Calculated properties

At the DFT-PBE level, Cs2NaCoCl6 (space group Fm-3m) shows a formation enthalpy of -1.44 eV atom⁻¹. In the lab, GaSe (P-6m2) shows a formation enthalpy of -159 kJ/mol (298 K). According to DFT-PBE, ε-gallium(II) selenide has a formation enthalpy of -0.59 eV atom⁻¹.